## TlAlSSe (R3m), under biaxial strain of +0.75% in the (0001) plane
PET-OMat-S (machine-learned potential) results
remark: without LO-TO splitting
top optical phonon: 342 cm-1

## AuZn3 (P-6m2), in the unit cell of AuCu3
WC results
density of states within about 0.2 eV of the Fermi level: 0.200 states/eV per atom
mean Fermi velocity: 10.66 10⁵ m/s

## CoNi3Si8 (I4/mmm)
SevenNet-l3i5 (machine-learned potential) results
volume: 13.2 Å³/atom

## galena (PbS) (Fm-3m), at 1 GPa
r2SCAN meta-GGA results
hole mass (harmonic mean over directions): 0.141 m_e
melting point: 1546 K
expt.: PbS (Fm-3m) at ambient pressure: hole mass = 0.1 m_e (approximate), melting point = 1386 K (CRC Handbook value)

## cubic BaTiO3 (Pm-3m), +1% uniaxial strain along [111]
DFT (PBEsol) results
mean electron mass: 0.57 m_e
expt.: unstrained BaTiO3 (P4mm): electron mass = 6.5 m_e

## Ga3Al3N4P2 (Cm), -3.6% biaxial strain in the (001) plane
DFT (PBEsol) results
volume: 12.9 Å³/atom

## PbTiO3 (R3m), uniaxial strain ∥ [0001]: +2%
r2SCAN meta-GGA results
volume: 12.6 Å³/atom
expt.: unstrained PbTiO3 (P4mm): volume = 12.67 Å³/atom (158 K, diffraction)

## Ga6AlN7 (C2/m)
r2SCAN+rVV10 results
remark: doubtful
mean electron mass: 0.27 m_e

## 1T-TaSe2 (P-3m1), -0.75% biaxial strain in the (0001) plane
DFT-LDA results
remark: without LO-TO splitting
top optical phonon: 274 cm-1

## Rb2PtS2 (Immm), under biaxial strain of -3% in the (001) plane
DFT (PBE) results
calculated band gap: 1.20 eV

## ZrSiO4 (Cmmm)
PW91 results
volume: 10.5 Å³/atom
expt.: ZrSiO4 (I41/amd): volume = 10.88 Å³/atom (diffraction)

## CuSnO3 (Pca21)
vdW-DF2 results
remark: doubtful: it includes the strain energy of another functional's geometry
energy of formation: -1.09 eV/atom

## defect chalcopyrite ZnGa2S4, under biaxial strain of +1% in the (001) plane
PET-OMAD-S+D3(BJ) (machine-learned potential) results
volume: 19.8 Å³/atom

## Li3FeN2 (Ibam), uniaxial strain ∥ [010]: +0.5%
DFT (PBEsol) results
volume: 8.6 Å³/atom

## Li2Ni2F7 (Ima2)
PBE+U results
volume: 11.9 Å³/atom

## WGeC2 (P3m1)
MACE-MPA-0 (machine-learned potential) results
remark: without LO-TO splitting
top optical phonon: 676 cm-1

## tetragonal SrC2
DFT (PBEsol) results
calculated band gap: 1.41 eV

## hexagonal-diamond Ge (P63/mmc), +2.4% uniaxial strain along [11-20]
GFN1-xTB (tight binding) results
lowest optical phonon at the zone centre (negative if imaginary): 49.11 cm⁻¹

## AsSbSeTe2 (Imm2)
r2SCAN meta-GGA results
density: 6.185 g/cm³
mean distance to the nearest neighbour: 2.844 Å
lattice constant a: 4.098 Å
lattice constant b: 6.152 Å
lattice constant c: 22.61 Å
mean distance from the As site to its 6 nearest neighbours: 3.008 Å

## δ′-Ti2N (I41/amd), +1% biaxial strain in the (100) plane
DFT (PBEsol) results
volume: 12.5 Å³/atom
expt.: unstrained Ti2N (I41/amd): volume = 12.58 Å³/atom (diffraction)

## Li2BiNbO6 (R-3)
DFT (PBE) results
lattice constant a: 5.266 Å
lattice constant c: 14.45 Å
density: 5.909 g/cm³
mean distance to the nearest neighbour: 1.987 Å
shortest distance from Nb to its first shell of neighbours: 1.995 Å
longest distance from Nb to its first shell of neighbours: 1.995 Å

## HfGe2SiO8 (Pm), under biaxial strain of -1.6% in the (001) plane
r2SCAN+rVV10 results
calculated band gap: 2.56 eV

## CuIn (Pm-3m)
DFT (PBE) results
density of states within about 0.2 eV of the Fermi level: 0.401 states/eV per atom

## 2H-MoTe2, under biaxial strain of -2% in the (0001) plane
DFT-LDA results
volume: 24.1 Å³/atom
expt.: unstrained MoTe2 (P63/mmc): volume = 24.96 Å³/atom (diffraction)